Calculated properties

1. TiO, (10-11) film, about 7 Å thick, with S for the outermost O: HSE03 theoretical band gap 0.00 eV
2. BrPZn2 [R3m, #160]: rVV10 theoretical band gap 0.00 eV
3. AlGa2LuO6 [Cm, #8]: HSE06@PBE theoretical band gap 4.64 eV
4. (010)-oriented Si4TiV surface [Amm2, #38], 5.2 Å slab: PW91 theoretical band gap 0.00 eV
5. (001)-oriented fcc copper surface, 5.3 Å slab: r²SCAN+D3(BJ) theoretical band gap 0.00 eV; vs experimental value: bulk Cu (Fm-3m): band gap = 0 eV (a metal, no gap)
6. CGe3Si2 [Imm2, #44]: r2SCAN meta-GGA theoretical band gap 0.00 eV
7. HfSe2SnTe2 [Pm, #6], freestanding sheet, layer count 2: SCAN theoretical band gap 0.00 eV
8. (100)-oriented LaO8Si2Ta surface [I-4m2, #119], 3.4 Å slab: HSE06 hybrid DFT theoretical band gap 3.28 eV
9. (11-20)-oriented CuPt-ordered AsIn2P surface [R3m, #160], 4.2 Å slab: DFT (PBE) theoretical band gap 1.68 eV
10. cubic perovskite barium titanium oxide: HSEsol theoretical band gap 3.14 eV; vs experimental value: band gap = 3.41 eV (thermal gap from high-temperature equilibrium conductivity (above 600 C), conductivity minimum vs PO2)
11. (110)-oriented C3HfTa2 surface [I4/mmm, #139], 6.7 Å slab: DFT (PBEsol) theoretical band gap 0.00 eV
12. stishovite (SiO2) [P42/mnm], (110) surface, 14.7 Å film: r2SCAN meta-GGA theoretical band gap 4.77 eV; vs experimental value: bulk SiO2 (P42/mnm): optical gap = 8.75 eV (single crystal, 290 K, optical absorption threshold)
13. C2GaTa [R3m, #160]: DFT (PBEsol) theoretical band gap 0.55 eV
14. 2H-tungsten(IV) telluride, freestanding sheet, layer count 2: HSE06@PBE theoretical band gap 1.43 eV; vs experimental value: WTe2 (1T' monolayer, Pmn21): band gap = 0.06 eV (monolayer, film, doped, ARPES)
15. titanium(IV) oxide(B) [C2/m, #12], (110) slab, 7.1 Å slab: RPBE theoretical band gap 2.84 eV; vs experimental value: TiO2 (TiO2 (B), C2/m): band gap = 3.0 eV (n-type)
16. MgO6Si2Zn [R3, #146]: WC theoretical band gap 4.27 eV
17. GeSi2Sn [R3m, #160]: HSE06 hybrid DFT theoretical band gap 0.57 eV
18. silver monoxide (AgO), film with its surfaces parallel to the (101) planes, around 8 angstroms thick, outermost oxygen swapped out for nitrogen: DFT (PBEsol) theoretical band gap 0.00 eV
19. Ni2Cu5 [C2/m], (100) surface, 4.1 Å film: r2SCAN meta-GGA theoretical band gap 0.00 eV
20. (110)-oriented GeLaPt surface [I41md, #109], 7.5 Å slab: DFT (PBEsol) theoretical band gap 0.00 eV; vs experimental value: bulk GeLaPt (I41md): band gap = 0 eV (a metal, no gap)
21. chromium(III) tantalate (CrTaO4) [Cmmm, #65]: vdW-DF-C09 theoretical band gap 0.00 eV; vs experimental value: CrTaO4 (alloy, P42/mnm): band gap = 2.82 eV (UV-vis diffuse reflectance)
22. BiSbSeTe2 [R3m, #160]: HSE06 hybrid DFT theoretical band gap 0.47 eV
23. TaNbO5 [Cm]: HSE06@PBE theoretical band gap 3.97 eV
24. (010)-oriented La2O6ScY surface [Cm, #8], 3.7 Å slab: HSE06 hybrid DFT theoretical band gap 4.25 eV
25. (11-20)-oriented CdMgSTe surface [R3m, #160], 8.6 Å slab: DFT (PBEsol) theoretical band gap 1.82 eV
26. (010)-oriented MgO2Zn surface [C2/m, #12], 6.0 Å slab: vdW-DF-cx theoretical band gap 1.15 eV; vs experimental value: MgO2Zn (alloy, P63mc): band gap = 4.5 eV (film)
27. AlBAsSb [R3m], (11-20) surface, 7.8 Å film: HSE06 hybrid DFT theoretical band gap 1.28 eV
28. bismuth antimonide (BiSb) [R3m, #160]: TPSS (remark: doubtful: so small a gap may close between the k-points) theoretical band gap 0.02 eV
29. AuSe2Tl [I-4m2, #119]: DFT (PBEsol) theoretical band gap 0.00 eV
30. (11-20)-oriented FeNi surface [P-6m2, #187], 6.2 Å slab: r²SCAN+rVV10 theoretical band gap 0.00 eV
31. KNa2Cl3 [Immm]: DFT (PBE) theoretical band gap 5.05 eV
32. GeSiO4 [P-421m], (001) surface, 5.6 Å film: HSE06 hybrid DFT theoretical band gap 4.73 eV